formula	symmetry	system	theory	result	observed
monoclinic In$_{4}$Ga$_{2}$AlAsSb$_{6}$	Cm, No. 8	-	HISS	calculated VBM–CBM gap 0.9 eV	-
cubic NiAu$_{2}$Zn	Fm$\bar{3}$m, No. 225	-	mBEEF	mean density of states in a window of roughly ±0.2 eV centred on E$_{F}$ 0.450 states/eV per atom; Fermi velocity averaged over the Fermi surface 7.761 10⁵ m/s	-
InGa4As5	R3m	-	r²SCAN	enthalpy of formation -0.4 eV atom⁻¹	-
trigonal InAl$_{5}$As$_{4}$P$_{2}$	P3m1, No. 156	-	r²SCAN	electron effective mass m* 0.40 m0	-
hexagonal CsAcS$_{2}$	P6$_{3}$/mmc, No. 194	-	PBEsol	mean atomic volume 34 Å^3/atom	-
ScCuSe2	P-421m	-	PBEsol	electron effective mass m* 0.41 m0	-
orthorhombic Al$_{4}$PAs$_{3}$	Pmm2, No. 25	-	LDA	mean atomic volume 22 Å^3/atom	-
Ag2TlBiCl6	R3	+3% biaxial strain in the (0001) plane, other dimensions held	DD-PBE0	calculated VBM–CBM gap 5.0 eV	-
triclinic Rb$_{3}$LuBrCl$_{5}$	P1, No. 1	-	PBEsol	electron effective mass m* 0.42 m0	-
ZnSbS	Pmn21	-	PBEsol	mean density of states in a window of roughly ±0.2 eV centred on E$_{F}$ 0.145 states/eV per atom; Drude ħω_p (rms average over x, y and z) 3.706 eV; ⟨ρλ⟩ (orientational average) 36.34 10⁻¹⁶ Ω m²	-
triclinic Be$_{4}$Zn$_{3}$CdSe$_{8}$	P1, No. 1	-	PBEsol	mean clamped-ion dielectric constant 6.749; directionally averaged long-wavelength refractive index 2.598	-
β-Ga$_{2}$Se$_{3}$	-	biaxially strained by +1.5% in the (010) plane	mTASK	calculated direct band gap 2.466 eV	unstrained Ga2Se3 (Cc): band gap = 2.28 eV (optical absorption edge)